First-principles data

Calculations on PoAlGaO$_4$ (No. 119) with r²SCAN+D4 yield an electron effective mass of 0.49 m_e.
With DFT (r2SCAN), we obtain for Na2GeMoN4 (I-4) (+1.6% uniaxial strain along [001], other dimensions held) a lowest ω$_{opt}$(Γ) (< 0 if imaginary) of 126.5 cm⁻¹, an average ε$_∞$ of 5.199, a zero-frequency electronic refractive index (directional average) of 2.280 and a Δn (n$_e$ − n$_o$) of 0.042.
Calculations on Cu$_2$Al$_2$Se$_3$Te (No. 5) with DFT (PBEsol) yield a transverse sound velocity v$_t$ of the polycrystalline aggregate of 2.378 km/s and an elastic Debye temperature θ$_D$ of 280.5 K.
With OFR2, we obtain for CaGa2SiP3N (Cm) a formation energy of -0.5 eV/atom.
With SevenNet-l3i5 (machine-learned potential), we obtain for CsKPbF$_6$ (No. 149) a lowest ω$_{opt}$(Γ) (< 0 if imaginary) of 32.69 cm⁻¹.
Calculations on L21 LuCu$_2$In with DFT (PBEsol) yield a cell volume per atom of 17 A^3/atom. Measurements on LuCu2In (Fm-3m) find a volume of 17.24 Å³/atom (diffraction).
Calculations on TiPdZnAl (No. 216) with DFT (PBEsol) yield a formation energy of -0.5 eV/atom.
Calculations on InYO$_2$ (No. 166) with hybrid DFT (HSE06) (remark: without LO-TO splitting) yield a highest-frequency Γ mode without LO–TO splitting of 575 cm⁻¹.
Calculations on KScS2 (R-3m) with DFT (r2SCAN) yield a ρ$_{calc}$ of 2.668 g cm⁻³, an average nearest-neighbor distance of 2.749 Å, a unit-cell edge length a of 3.830 Å, a cell length c of 21.77 Å and an average of the 6 shortest interatomic distances from the Sc site of 2.619 Å. Experimentally, it has a = 3.811, c = 21.719 Å (292 K, diffraction).
Calculations on CsKBr2 (Fm-3m) with DFT (PBEsol) yield a total (electronic + ionic) dielectric constant of 10.
Calculations on Au$_2$ZnGe (No. 225) with DFT (r2SCAN) yield a cell volume per atom of 17 A^3/atom.
With PBEsol+D3, we obtain for zinc-blende gallium arsenide (No. 216) ((110) plane strained biaxially by +2%, remaining dimensions unchanged) a strain energy of 9.614 meV atom⁻¹ and an average of the two in-plane principal stresses (tension taken as positive) of 3.253 GPa.
With DFT (r2SCAN), we obtain for Ba$_2$PdPtH$_8$ (No. 12) a ρ$_{calc}$ of 5.659 g cm⁻³, an average nearest-neighbor distance of 1.837 Å, a unit-cell edge length a of 8.692 Å, a cell parameter along the b axis of 5.098 Å, a cell length c of 8.698 Å and a β angle of the conventional unit cell of 117.2 degrees.
Calculations on HfNbCN (No. 160) with DFT (r2SCAN) yield a cell volume per atom of 12 A^3/atom.
With hybrid DFT (HSE06), we obtain for LiTiPdIn (No. 216) an electron effective mass of 1.21 m_e.
With HSEsol, we obtain for α-ThSi2-type lanthanum digermanide (+1.5% axial strain in the [001] direction) a lowest ω$_{opt}$(Γ) (< 0 if imaginary) of 61.72 cm⁻¹.
With DFT (PBEsol), we obtain for Ta$_6$NiPt$_3$ (No. 38) ((100) in-plane biaxial strain of -0.75%) a largest Pt–ligand distance in the first coordination shell of 3.287 Å and a strain perpendicular to the (100) plane of 0.633 %.
With SevenNet-0 (machine-learned potential), we obtain for Mg$_5$InGa (No. 123) a bulk modulus B$_0$ of 38 GPa.
Calculations on IrRh$_3$ (No. 65) with vdW-DF3-opt2 yield a cell volume per atom of 14 A^3/atom.
With DFT (r2SCAN), we obtain for CdBiO$_2$Cl (No. 11) a total (electronic + ionic) dielectric constant of 16.
With DFT (PBEsol), we obtain for TlSe-type thallium indium ditelluride (No. 140) a cell volume per atom of 31 A^3/atom. As measured, it has a volume of 32.38 Å³/atom (diffraction).
Calculations on cubic SnHfO$_3$ with hybrid DFT (HSE06) yield a theoretical E$_g$ of 2.7 eV.
With DFT (r2SCAN), we obtain for LaPtGe$_2$Si (No. 107) an intrinsic resistivity at 300 K of 20 μΩ·cm.
Calculations on SmNi2P2 (Fmmm) with DFT (PBEsol) yield a unit-cell edge length a of 5.469 Å, a cell parameter along the b axis of 5.475 Å, a cell length c of 9.395 Å, a ρ$_{calc}$ of 7.785 g cm⁻³ and an average nearest-neighbor distance of 2.404 Å.
Calculations on K2BaTa2O7 (I4/mmm) (at 16 GPa) with hybrid DFT (HSE06) yield a theoretical minimum direct band gap of 3.995 eV.
Calculations on MgHgZnTe3 (P2) with DFT (PBEsol) yield a cell volume per atom of 28 A^3/atom.
With DFT (r2SCAN), we obtain for Ru$_2$Al$_3$ (No. 139) a unit-cell edge length a of 3.075 Å, a cell length c of 14.30 Å, a ρ$_{calc}$ of 6.954 g cm⁻³ and an average nearest-neighbor distance of 2.541 Å.
Calculations on Ni$_5$Al$_3$ (No. 229) with DFT (PBEsol) (remark: without LO-TO splitting) yield a highest-frequency Γ mode without LO–TO splitting of 383 cm⁻¹.
With MS-PBEl, we obtain for Cs$_2$NaScH$_6$ (No. 225) a cell volume per atom of 19 A^3/atom.
With DFT (PBEsol), we obtain for GaAl$_7$N$_4$P$_4$ (No. 160) a theoretical E$_g$ of 0.0 eV.
Calculations on LaRh$_2$Pt$_3$ (No. 65) with DFT (r2SCAN) yield a λ$_{ep}$ of 0.429 and an average distance an electron travels between collisions at 300 K of 5.572 nm.
Calculations on Cs2HgSe (Fm-3m) with hybrid DFT (HSE06) yield a unit-cell edge length a of 8.714 Å, a ρ$_{calc}$ of 5.475 g cm⁻³ and an average nearest-neighbor distance of 3.773 Å.